First-principles data

MoO3 [I-43m, No. 217] | r²SCAN+U | volume 14 Å³/atom; vs experiment: MoO3 (Pnma): volume 12.68 Å³/atom (diffraction)
Zr6CO2 [P-31m], (10-11) surface | r2SCAN meta-GGA | surface energy 1.9 J/m2
TaCo2Ru [P4/mmm] | r2SCAN meta-GGA | density 12.68 g/cm³ | energy above competing phases 61 meV/atom | cohesive energy 6.08 eV/atom | states at Fermi level 0.55 per eV per atom
Ti4ScN4 [C2/m, No. 12] | DFT (PBEsol) | theoretical band gap 0.0 eV